First-principles data

Task: estimate the DFT (r2SCAN) result for BiAlO4 [I4_1md, no. 109].
Answer: bulk modulus 180 GPa

Task: estimate the DFT (r2SCAN) result for Ra6Bi2O11 [P1, no. 1].
Answer: O2 release energy 2.16 eV per molecule and first-stage gravimetric O2 release capacity 0.8 %

Q: What does r²SCAN+rVV10 give for Cs2HgSnTe4 [I-42m, no. 121]?
A: The V/N is 38.8 Å³/atom.

Task: estimate the r²SCAN+rVV10 result for AlSi2Bi [Pm].
Answer: crystallographic density D_x 5.27 g/cm3, energy above the convex hull of competing phases 66 meV per atom, cohesive energy 3.92 eV atom⁻¹ and density of states at the Fermi energy 0.20 per eV per atom

Task: estimate the r²SCAN+rVV10 result for Y2Se3 [R-3c, no. 167].
Answer: V/N 28.5 Å³/atom

Task: estimate the DFT (r2SCAN) result for Ga3O4 [C2/m, no. 12].
Answer: V/N 11.4 Å³/atom

Q: What does r²SCAN+U give for a (1 1 -3)-oriented surface of SrLaMnSbO6 [Pc, no. 7]?
A: The specific surface energy is 1.25 J m⁻².

Q: What does DFT (r2SCAN) give for ScBe3AlC3 [R3m, no. 160]?
A: The crystallographic density D_x is 3.10 g/cm3, the energy above the convex hull of competing phases is 48 meV per atom and the cohesive energy is 5.63 eV atom⁻¹.

Task: estimate the DFT (PBEsol) result for YNbCo [P4/nmm, no. 129] (compare: mixture).
Answer: V_PBEsol 19.37 Å³/atom and formation energy calculated with the PBEsol functional -0.152 eV atom⁻¹

Q: What does DFT (PBEsol) give for a (2 1 0)-oriented surface of K3BaNb2Mo2O12 [Fdd2, no. 43]?
A: The specific surface energy is 1.14 J m⁻².

Q: What does r²SCAN+D4 give for Bi5O7I [Ibca, no. 73]?
A: The rigidity modulus is 23 GPa and the Young's modulus E is 54 GPa.

Q: What does derived from DFT (r²SCAN) give for K2Hg2O2(O2) [Cmmm, no. 65]?
A: The energy gap E_g of the r²SCAN calculation used as input to G₀W₀ is 0.43 eV.

Q: What does DFT (r2SCAN) give for the (0001) surface of La2Tc3O9 [P-3c1] (remark: may be polar)?
A: The specific surface energy is 1.56 J m⁻².

Q: What does DFT (r2SCAN) give for ZrNbMoN5 [P2_1, no. 4]?
A: The calculated band gap is 1.28 eV.

Task: estimate the DFT (r2SCAN) result for La2Fe3Ga14 [I4mm, no. 107].
Answer: net magnetization 0.00 μB per atom

Q: What does DFT (r2SCAN) give for NbMnSi [P-62m, no. 189]?
A: The V/N is 14.4 Å³/atom.
As measured, it has a volume of 14.07 Å³/atom (diffraction).